- CuMnSeTe (#160): PET-OMat-S (machine-learned potential) (remark: not the ground state) compression modulus 65 GPa
- FeNiGe2 (#26), under biaxial strain of -1.5% in the (001) plane: GGA-PBE distance from Ge to its farthest first-shell neighbor 2.820 Å, lattice strain perpendicular to the (001) planes 1.746 %
- orthorhombic zinc silicon nitride (#33), +0.75% strain applied along the [100] axis: GGA-PBEsol a-axis lattice constant 5.280 Å, b-axis length 6.224 Å, lattice constant c 5.024 Å, crystal density 4.887 g/cm³, average nearest-neighbor distance 1.816 Å, distance from zinc to the closest atom in its first coordination shell 2.022 Å [experiment: ZnSiN2 (Pna21): a = 5.246, b = 6.28, c = 5.022 Å (powder XRD, on the paper's own axes)]
- alpha-quartz SiO2 (P3221), +2% biaxial strain in the (0001) plane: GGA-PBE mean atomic volume 13.5 Å^3/atom [experiment: unstrained SiO2 (P3221): volume = 12.56 Å³/atom (diffraction)]
- CuIn (#187), with the lattice vectors of AgIn: GGA-PBEsol density of states N(E) averaged over approximately E_F ± 0.2 eV 0.341 states/eV per atom, mean Fermi speed 10.15 10⁵ m/s
- KLaSn2O6 (Pmm2): r²SCAN wavenumber of the lowest-lying optical phonon at the Brillouin zone centre (negative if imaginary) 59.21 cm^-1
- MoTaS3Se (#156): r2SCAN+rVV10 density of states N(E) averaged over approximately E_F ± 0.2 eV 0.392 states/eV per atom
- SnGe (#186), +2.4% (11-20) biaxial strain, out-of-plane dimension fixed: B3PW91 calculated band gap 0.34 eV
- tetragonal germanium(IV) oxide, [110]–[001] shear strain: +2.25%: LDA calculated band gap 1.32 eV [experiment: unstrained GeO2 (rutile, P42/mnm): band gap = 4.68 eV (10 K, optical absorption)]
- InGaPAs (#156): PBE0 calculated band gap 1.05 eV
- rock-salt scandium monoarsenide: GGA-PBEsol mean atomic volume 19.8 Å^3/atom [experiment: volume = 20.39 Å³/atom (diffraction)]
- SiGe (#156), under biaxial strain of +1.5% in the (0001) plane: GFN1-xTB (tight binding) (remark: without LO-TO splitting) maximum zone-center phonon frequency (no LO-TO splitting) 381 cm^-1 [experiment: Si0.5Ge0.5 (diamond-type random alloy, Fd-3m): highest zone-centre phonon = 490 cm⁻¹ (film, 300 K, Raman scattering)]
- Cr3P (I-42m), -3% biaxial strain in the (110) plane: GGA-PBE lattice strain perpendicular to the (110) planes 2.413 %
- ScInN2 (#123): GGA-PBEsol (remark: doubtful) hole effective mass (harmonic mean over directions) 0.516 m_0
- Ti4GeSi7 (#5): GGA-PBEsol density of states N(E) averaged over approximately E_F ± 0.4 eV 0.365 states/eV per atom
- delta-tungsten mononitride, under biaxial strain of -2.25% in the (0001) plane: LDA density of states N(E) averaged over approximately E_F ± 0.2 eV 0.478 states/eV per atom, mean Fermi speed 7.598 10⁵ m/s, total energy per atom referenced to zero strain 21.65 meV atom⁻¹, mean biaxial stress (tension positive) -17.10 GPa